DFT results

Crystal & Space group & Case & Theory & Remark & Result & lab value \\
\hline
CdMnS2 & P-3m1 & - & PBE & not the ground state & m$_e$* 0.84 m_e & - \\
Al2AsSb & R3m & +2.25% shear strain between [1-100] and [0001] & r²SCAN & - & calculated band gap E$_g$ 0.78 eV & - \\
hexagonal Fe$_5$Si$_3$ & P6$_3$/mcm, #193 & +2% (0001) biaxial strain & CHGNet 0.3.0 (machine-learned potential) & - & E(ε) − E(0) 6.269 meV per atom; mean in-plane stress σ$_∥$ (positive = tensile) 4.641 GPa & - \\
CoSi & Fm-3m & - & r²SCAN & - & electronic DOS in a window of about ±0.2 eV centered on the Fermi energy 0.669 states/eV per atom; mean carrier speed at the Fermi energy 4.938 10⁵ m/s; E − E(P213) 794.1 meV per atom & - \\
tetragonal SnTi$_2$BaO$_6$ & P4/mmm, #123 & - & r²SCAN & - & formation energy from the elements -2.92 eV atom⁻¹ & - \\
ZrHfS2Se2 & - & sheet & optB88-vdW & - & ionization potential 6.06 eV & - \\
rhombohedral antimony sulfide & R$\bar{3}$m, #166 & +1.5% (0001) biaxial strain & PBE+D3(BJ) & without LO-TO splitting & highest phonon wavenumber at q = 0 (without LO–TO splitting) 278 1/cm & - \\
rhombohedral lithium aluminum oxide & R3m, #160 & - & rigid-ion Morse (force field) & - & V/N 8.8 Å³/atom & LiAlO2 (P41212): volume 10.52 Å³/atom (diffraction) \\
tetragonal Ti2NbHfO8 & P422 & biaxially strained by -2.4% in the (100) plane & SevenNet-0 (machine-learned potential) & doubtful: the cells may differ in a second way, such as a distortion that only some of them made, so their differences needn't come from the stated change & V/N 10.4 Å³/atom & - \\
tetragonal PtCoGeSi & P4mm, #99 & - & PBEsol & - & D$_{calc}$ 10.93 g/cm3; mean nearest-neighbour distance 2.371 Å; a 3.289 Å; c-axis lattice parameter 4.981 Å; mean Pt-site bond distance (CN = 12) 2.760 Å & - \\
rhombohedral Al$_3$In$_2$P$_2$As$_3$ & R3m, #160 & external pressure of 8 GPa & r²SCAN+D4 & - & calculated smallest direct gap 1.766 eV & - \\
TaNb2VO10 & Pm & at 12 GPa & PBEsol & doubtful & m$_e$* 2.09 m_e & - \\
orthorhombic CdNa & Pmmn, #59 & +1.2% [100] uniaxial strain & WC & - & V/N 24.0 Å³/atom & - \\
Ga2AlP3 & I-4m2 & at 8 GPa & PBE0@PBE & - & calculated smallest direct gap 3.088 eV & - \\
In6AlAs5Sb2 & Cm & +1% uniaxial strain along [010] & PET-OMat-S (machine-learned potential) & - & V/N 30.6 Å³/atom & - \\
trigonal SnCdCu$_2$O$_4$ & P$\bar{3}$m1, #164 & external pressure of 15 GPa & PBEsol & - & ΔV/V -11.51 % & - \\
trigonal CaPbSb$_4$O$_{12}$ & P$\bar{3}$1m, #162 & - & PET-MAD-S 1.6 (machine-learned potential) & - & V/N 14.1 Å³/atom & - \\
2H-silicon carbide & - & +0.75% (0001) biaxial strain & r²SCAN & - & m$_e$* 0.35 m_e & unstrained SiC (alpha, wurtzite, P63mc): electron mass 0.6 m_e (300 K) \\
monoclinic CSi$_2$ & Cm, #8 & - & PBE & - & D$_{calc}$ 2.915 g/cm3; mean nearest-neighbour distance 1.836 Å; a 11.90 Å; lattice parameter b 2.957 Å; c-axis lattice parameter 9.720 Å; interaxial angle β in the conventional cell 114.7 deg & - \\
cubic CsHgCl3 & Pm-3m & - & PBE+D3 & - & calculated band gap E$_g$ 0.00 eV & - \\
tetragonal TaSbO$_5$ & I4mm, #107 & - & PBE & without LO-TO splitting & highest phonon wavenumber at q = 0 (without LO–TO splitting) 954 1/cm & - \\
tetragonal aluminium tantalate & I4$_1$md, #109 & - & PBEsol & - & E − E(C2/m) 36.20 meV per atom & - \\
CuAl & Fd-3m & - & revPBE & - & electronic DOS in a window of about ±0.2 eV centered on the Fermi energy 0.421 states/eV per atom; mean carrier speed at the Fermi energy 8.742 10⁵ m/s & - \\
tetragonal ordered In$_{0.5}$Ga$_{0.5}$P & P$\bar{4}$m2, #115 & at the lattice parameters of InGaAs$_2$ & PBEsol & - & elastic constant C$_{33}$ 80.15 GPa; elastic constant C$_{44}$ 44.19 GPa; ν$_H$ 0.166; longitudinal wave velocity of the polycrystalline aggregate 4.744 km/s; isotropic aggregate V$_S$ 3.003 km/s; θ$_D$^el 334.8 K & - \\